Simulation summary

Al4Fe3Ni [P4/mmm], (110) surface by r2SCAN -> workfunction 4.54 eV
CuO5SeTh2Y [P4/nmm] by the study of doping limits (r2SCAN, against HSE06's band edges) -> Fermi-level limit for hole doping, measured upward from the top of the valence band 0.21 eV
Hg5K16Te8 [P4/mmm] by r2SCAN -> computed band gap 1.13 eV
B2C2Sr [I4/mcm] by r2SCAN -> magnetic moment per atom 0.00 μB/atom
B3C3Nd [Pm-3n], (221) surface by r2SCAN (remark: may be polar) -> surface energy 1.02 J/m2
Ni8P [Cmmm], (010) surface by RPBE (remark: relaxed again to a volume 11% larger than its try's) -> RPBE adsorption energy of N -0.41 eV
Sb2Te3 [Pmma] by r2SCAN+D4 -> ΔE_f -0.10 eV per atom; vs measured: Sb2Te3 (R-3m): formation enthalpy -58.9 kJ/mol (at 298 K, by electromotive force measurements)
F6GaTl [R-3] by HSE06 -> computed min. direct gap 5.09 eV